Computed values

crystal & symmetry & case & theory & calculated E_g^dir [eV] & expt. \\
\hline
tetragonal BaTiO3 & P4mm & +1% biaxial strain in the (001) plane & DFT-PBEsol & 2.076 & unstrained BaTiO3 (P4mm): smallest direct gap = 3.05 eV (298 K, optical absorption) \\
ordered Ge0.5Si0.5O2 & Cmmm & under biaxial strain of +1.6% in the (001) plane & HSE06@PBE & 4.830 & - \\
KYSTe & R3m & - & DFT-PBE & 2.144 & - \\
calcite-type MnCO3 & - & ε_biax = -3% in the (0001) plane, all other strains zero & DFT-PBE & 2.159 & - \\
InAl2P3 & I-4m2 & in the InAl2As3 lattice & GW (G0W0@PBEsol) & 2.072 & - \\
diamond (C) & - & under 1.5 GPa & DFT-HSE06 & 7.089 & C (Fd-3m) at ambient pressure: smallest direct gap = 7.3 eV (ultraviolet reflectance with Kramers-Kronig analysis) \\
ZrGeSi4N8 & R3m & +1% biaxial strain in the (11-20) plane & DFT-PBE & 1.287 & - \\
Ca3GeSe4 & Pmmm & - & HSE06@PBE & 1.970 & - \\
ScNbP2I2 & Pm & - & GW (G0W0@PBE) & 1.415 & - \\
tetragonal AgInS2 & - & ε_biax = -3% in the (110) plane, all other strains zero & HSE06@PBE & 1.496 & unstrained AgInS2 (chalcopyrite, I-42d): band gap = 1.87 eV (direct) \\
Cd2HgSeTe2 & P3m1 & - & revPBE+D3(BJ) & 0.220 & - \\
B1 PbTe & - & -1.2% uniaxial deformation along [001] & GW (G0W0@PBE) & 1.024 & unstrained PbTe (rocksalt, Fm-3m): smallest direct gap = 0.32 eV (300 K, direct) \\
Na2FeO3 & Cmc21 & under biaxial strain of +1% in the (001) plane & DFT-PBEsol & 0.251 & - \\
α-NaOH & - & under biaxial strain of +3% in the (001) plane & GW (G0W0@PBE) & 5.682 & - \\
Mg2SnSiP4 & C2 & - & DFT-PBE & 1.624 & - \\
AsSbSTe2 & Cm & - & DFT-PBEsol & 0.401 & - \\
ordered SnSe0.25Te0.75 & R-3m & - & PBEsol0 & 0.242 & - \\
ordered Mg0.25Zn0.75Te & I-42m & +1.6% strain along [110], no Poisson relaxation & HSE06@PBE & 2.199 & unstrained Mg0.25Zn0.75Te (alloy, F-43m): band gap = 2.4 eV (UV-vis-NIR transmittance) \\
beta-Sn3N4 & P63/m & -1% biaxial strain in the (0001) plane & HSEsol & 1.402 & unstrained Sn3N4 (γ, spinel, Fd-3m): band gap = 1.55 eV \\
SrSnHf2O6 & P4/mmm & under 4 GPa & HSE06@PBE & 4.249 & - \\
Ga3PAs2 & P3m1 & strained +0.75% in shear between [0001] and [1-100] & HSE06@PBE & 1.278 & - \\
GeSi5 & I-4m2 & - & DFT-PBEsol & 0.491 & - \\
ordered In0.75Ga0.25S & P3m1 & in the In3GaSe4 lattice & HSE06@PBE & 1.077 & - \\
ordered Si0.5Ge0.25Sn0.25 & Pmm2 & strained +4.5% in shear between [100] and [001] & PBE0 & 1.475 & - \\
ordered HfSn0.5Ge0.5O4 & P2/m & - & DFT-HSE06 & 3.707 & - \\
LiAgTa2O6 & R3 & - & mBJ & 2.753 & - \\
wurtzite InP & - & - & rSCAN & 1.091 & InP (P63mc): band gap = 1.42 eV (nanostructure, 300 K, photoluminescence) \\
ordered Sc0.5Ga0.5N & P3m1 & strained +1.8% in shear between [11-20] and [0001] & B3LYP & 4.063 & - \\
ordered Hf0.75Ti0.25O2 & I-42m & under 4 GPa & DFT-PBEsol & 3.577 & - \\
Al3As2Sb & I-4m2 & +0.75% uniaxial deformation along [001] & AM05 & 1.131 & - \\
BAlP2 & R3m & - & HSE06@PBE & 2.302 & - \\
zinc-blende BN & - & ε_biax = +3% in the (111) plane, all other strains zero & B3LYP & 10.37 & BN (hexagonal layered, P63/mmc): smallest direct gap = 6.36 eV (film, 300 K, photocurrent excitation spectroscopy) \\